First-principles data

Task: estimate the vdW-DF result for Ga$_{2}$Se$_{2}$Te (R-3m).
Answer: volume per atom 27 Å³ per atom
In the lab, Ga2Se2Te (I41md) shows a volume of 28.26 Å³/atom (diffraction).

Task: estimate the GW (G0W0 from PBE) result for CaHfO$_{2}$Se (Amm2) (at 10 GPa).
Answer: calculated direct gap E$_{g}$,dir 3.988 eV

Task: estimate the DFT-PBE result for ZnMn$_{2}$Te$_{4}$ (Fd-3m) (+1.5% biaxial strain in the (111) plane).
Answer: calculated bandgap energy 0.0 eV

Task: estimate the PBE+D4 result for wurtzite cuprous chloride.
Answer: polycrystalline shear modulus in the Voigt-Reuss-Hill approximation 9.96 GPa, E$_{Hill}$ 28.08 GPa, C11 61.06 GPa, C12 46.64 GPa and C13 42.75 GPa
Experimentally, CuCl (F-43m) has a shear modulus of 8.9 GPa and a Young's modulus of 24.8 GPa.

Task: estimate the DFT-PBE result for Ga$_{2}$Al$_{2}$N$_{3}$P (Cm) (+3.6% uniaxial strain along [010], other dimensions held).
Answer: avg. NN distance r$_{NN}$ 2.006 Å, shortest Ga–neighbor distance in the first coordination shell 2.018 Å and longest Ga–X distance (X = first-shell neighbor) 2.250 Å

Task: estimate the DFT (r2SCAN) result for LaGeNO$_{2}$ (I2$_{1}$2$_{1}$2$_{1}$).
Answer: volume per atom 12 Å³ per atom

Task: estimate the PW91 result for YF3 (Pm-3m) (remark: doubtful).
Answer: hole effective mass (harmonic mean over directions) 4.295 m₀

Task: estimate the PBE+D3(BJ) result for rock-salt cadmium(II) sulfide (started as Pmmn).
Answer: relative energy vs. the sphalerite-type polymorph 48.07 meV/atom